DFT results

## SnMoS4 (space group Pmmn), Br at the S position (next to 2 Mo and 1 Sn), 1 out of 16
PBE+D3(BJ) results
energy of substitution: -0.29 eV

## ordered GaTe0.5Se0.5 (space group R3m), 2D sheet, thickness 1 layer
PBEsol+D3 results
remark: doubtful
ionisation energy: 5.01 eV

## LiPd2Sn (space group Fm-3m), neutral Pd vacancy, 32-atom cell, from the pure elements
r2SCAN meta-GGA results
defect formation enthalpy ΔH_f: 0.85 eV

## epsilon-GaTe (space group P-6m2), sheet, 3 layers
r²SCAN+D3(BJ) results
calculated direct gap E_g,dir: 1.511 eV
expt.: GaTe (P63/mmc): smallest direct gap 1.45 eV (film, optical transmission)

## NbSnS4 (space group P2/m)
PBE+D3(BJ) results
average volume per atom: 21.0 Å³/atom

## BiSb3SeTe5 (space group Cm), sheet, 2 layers
PBE+D3(BJ) results
average nearest-neighbour interatomic distance: 2.970 Å
thickness between the outermost atoms: 17.46 Å
average layer spacing d_avg: 9.976 Å

## In2PAs (space group R3m), (11-20) surface, 10.6 Å film
HSE06 hybrid DFT results
CBM depth below vacuum: 3.88 eV

## PdNi (space group Pmmn)
PET-OMat-S (machine-learned potential) results
VRH shear modulus G: 55.12 GPa
E_Hill: 149.9 GPa
ν_H: 0.360
polycrystalline longitudinal sound velocity: 4.925 km s⁻¹
transverse wave speed c_T in a polycrystalline solid: 2.304 km s⁻¹
Debye characteristic temperature from elastic data: 326.7 K

## FePd (space group R-3m), Zn substituting for Pd, 1 in 16
GGA-PBE results
density of states N(E) averaged over approximately E_F ± 0.4 eV: 0.959 states/eV per atom
spin polarisation near the Fermi level: -64.15 %
net spin magnetisation per cell: 49.63 μB
largest atomic spin magnetic moment: 2.905 μB

## ordered Ga0.75Al0.25As (space group Amm2), neutral As interstitial, periodic cell with 32 atoms
GGA-PBEsol results
remark: doubtful
net spin magnetisation per cell: 0.333 μB
largest atomic spin magnetic moment: 0.040 μB

## HfZrTi2S8 (space group P2/m)
PBE+D3(BJ) results
lattice parameter a: 6.066 Å
b-axis length: 3.502 Å
c: 11.25 Å

## Al2GaP2As(0 1 0) surface (space group Imm2), d_slab = 11.7 Å
GGA-PBE results
remark: doubtful: it includes the strain energy of another functional's geometry
specific surface energy: 0.93 J m-2

## InGa2AlSb4(11-20) surface (space group R3m), d_slab = 11.0 Å
PBE+D3(BJ) results
calculated direct gap E_g,dir: 0.604 eV

## rock-salt LaSe (space group Fm-3m), (110) surface, 12.7 Å film
MACE-MPA-0 (machine-learned potential) results
specific surface energy: 0.84 J m-2

## tetragonal GeO2(1 0 0) surface, d_slab = 20.1 Å
revPBE results
remark: doubtful: it includes the strain energy of another functional's geometry
specific surface energy: 0.58 J m-2

## CeCuSb2 (space group P4/nmm), (100) surface, 4.3 Å film
GGA-PBEsol results
remark: doubtful
density of states N(E) averaged over approximately E_F ± 0.2 eV: 1.889 states/eV per atom